DFT results

compound, symmetry, case, method, remark, result, observed
trigonal Ti4TaCrGe4, P3m1, -, HSE06, -, theoretical band-gap energy 0.00 eV, -
orthorhombic WIrO4, Cmmm, -, PBEsol, -, average DOS within approximately ±0.2 eV of the Fermi level 0.268 states/eV per atom, -
triclinic C8H14O6Te2, P-1, -, r2SCAN+D3(BJ)-ATM, doubtful, orientationally averaged effective hole mass (harmonic average) 2.697 m₀, -
orthorhombic Mn3Co5, Pmm2, +1.5% biaxial strain in the (001) plane, PBEsol, doubtful, strain energy per atom 7.942 meV atom⁻¹, -
monoclinic Eu2Pd2Ag, C2/c, -, HSE06, -, net spin moment 2.85 μB/atom, -
tetragonal Au5NiSb, P4/mmm, -, HSE06, -, single-crystal elastic constant C33 141.3 GPa; single-crystal elastic constant C44 35.26 GPa; Poisson's ratio (Hill) 0.396; longitudinal acoustic velocity (polycrystalline average) 3.186 km s⁻¹, -
monoclinic Si3C2Ge, Cm, -0.75% biaxial strain in the (001) plane, PBEsol, -, maximum first-shell bond length around carbon 2.038 Å; ε⊥ (normal to the (001) plane) 0.572 %, -
monoclinic Y2CoIr2Au, C2/m, -, r²SCAN, -, formation energy -0.66 eV per atom, -
triclinic C2H5N11O2, P-1, at 4.5 GPa, HSE06+D3, -, V/N 8.8 Å^3/atom, "C2H5N11O2 (P-1) at ambient pressure: volume 10.44 Å³/atom (153 K, diffraction)"
cubic PdPt3Ga8, Pm-3m, -, r²SCAN, -, volumetric mass density 9.943 g/cm^3; average nearest-neighbor distance ⟨dNN⟩ 2.566 Å; lattice parameter a 5.931 Å; avg. NN distance at the Ga site (4 neighbors) 2.568 Å, -
monoclinic sodium nickel oxide, -, +0.75% biaxial strain in the (001) plane, PBEsol, -, V/N 9.9 Å^3/atom, unstrained NaNiO2 (C2/m): volume 9.98 Å³/atom (diffraction)
monoclinic C2H8FN4O4P, Cc, at 1.5 GPa, r2SCAN+D3(BJ)-ATM, -, V/N 8.5 Å^3/atom, "C2H8FN4O4P (Cc) at ambient pressure: volume 9.40 Å³/atom (120 K, diffraction)"
orthorhombic Hf3ZrAs4O2, Amm2, -, vdW-DF2, -, theoretical band-gap energy 0.00 eV, -
triclinic selenium monosulfide (SeS), P1, +1% biaxial strain in the (001) plane, PBEsol+D3(BJ), doubtful, orientationally averaged effective hole mass (harmonic average) 0.834 m₀, -
hexagonal ZnPbTi4N2, P-6m2, -0.8% biaxial strain in the (0001) plane, PBEsol, -, V/N 13.6 Å^3/atom, -
tetragonal Sr2ZrPt3Sb4, P-4m2, +2.4% biaxial strain in the (001) plane, LDA+SOC, doubtful, strain energy per atom 7.711 meV atom⁻¹, -
NbMo5Ir2, P-4m2, -, HSE06, -, theoretical band-gap energy 0.00 eV, -
Cd3HfRh8, P3m1, -, BLYP, -, average DOS within approximately ±0.4 eV of the Fermi level 0.908 states/eV per atom, -
monoclinic Hg3Zn3Se4Te2, Cm, -0.8% biaxial strain in the (100) plane, Stillinger-Weber (force field), -, V/N 27.0 Å^3/atom, -
C3H9ISn, P21/m, at 1.5 GPa, r2SCAN+D3(BJ), doubtful, maximum first-shell bond length around iodine 3.219 Å; (V − V0)/V0 -14.25 %, -
rhombohedral LuAuO2, R-3m, -, r²SCAN, -, orientationally averaged effective hole mass (harmonic average) 0.522 m₀; G_Hill 31.51 GPa; polycrystalline Young's modulus (Hill) 87.61 GPa; single-crystal elastic constant C11 186.7 GPa; single-crystal elastic constant C12 67.64 GPa, -
tetragonal ZrInAl2, P4/mmm, -, HSE06, -, lowest optical phonon frequency at Γ (imaginary shown as negative) 127.0 cm^-1, -
cubic AlMo3, Fm-3m, -, PBEsol+DMFT, -, largest lasting magnetic moment of any d shell in the paramagnetic regime 0.148 μB; largest equal-time local magnetic moment of any d shell 1.793 μB; m*/m_band 1.141, -
rhombohedral Fe6Co, R-3m, at 3 GPa, HSE06, -, net spin moment 2.61 μB/atom, -